Computed values

PdPb2 [I4/mcm, #140] / PBEsol / mean atomic volume: 23 Å³ per atom [observed: volume 22.95 Å³/atom (diffraction)]
Fe2V3O8 [Cmc21] / r2SCAN+U+rVV10 / crystal density: 4.74 g/cm3 / signed distance to the hull of all other phases (positive above): 37 meV per atom
EuSiO2(OH)2 [C2] / r2SCAN / crystal density: 4.49 g/cm3 / E_coh per atom: 5.19 eV/atom
BaPtSn3 [I4mm, #107] / r2SCAN+rVV10 / formation enthalpy: -0.8 eV/atom